First-principles data

Formula  Space group  Case  Method  Remark  Highest Γ-point phonon frequency [cm^-1]  experimental value
Y2ScGaN4  P4mm  on the lattice of Y2ScInN4  DFT (r2SCAN)  without LO-TO splitting  685  -
rock-salt LaAs  Fm-3m  at 1 GPa  DFT (r2SCAN)  without LO-TO splitting  126  -
SnO2  -  sheet  PET-OMAD-S (machine-learned potential)  without LO-TO splitting  516  -
orthorhombic Al6Ni3Rh2Ru  Pmm2  -  SevenNet-0 (machine-learned potential)  without LO-TO splitting  376  -
A15 trivanadium silicide  -  -  PET-MAD-S 1.6 (machine-learned potential)  without LO-TO splitting  362  -
monoclinic ZrHfCN  Pm  -  PET-OMat-S (machine-learned potential)  without LO-TO splitting  649  -
BiSbI6  -  2D form, in-plane ε_xx = ε_yy = +0.8%  SevenNet-l3i5+D3(BJ) (machine-learned potential)  without LO-TO splitting  141  -
Pd2AuAg  Pmm2  -  EAM (force field)  without LO-TO splitting  182  -
TaW2  I4/mmm  -  PET-OMat-S (machine-learned potential)  without LO-TO splitting  204  -
zirconium(IV) sulfide  -  2D form, -1.5% uniaxial strain along the shortest lattice vector  DFT (PBE)  without LO-TO splitting  338  -
2H-SiC  P63mc  +2.4% biaxial strain in the (10-10) plane  DFT (PBEsol)  without LO-TO splitting  781  unstrained SiC (3-layer polytype, F-43m): highest zone-centre phonon = 795 cm⁻¹ (Raman)
cubic iron palladium  Pm-3m  -  MACE-MPA-0 (machine-learned potential)  not the ground state; without LO-TO splitting  178  -